NbO2 (space group I41/amd); r2SCAN; volume: 11.8 Å³/atom; vs experiment: NbO2 (I41/a): volume = 11.71 Å³/atom (diffraction)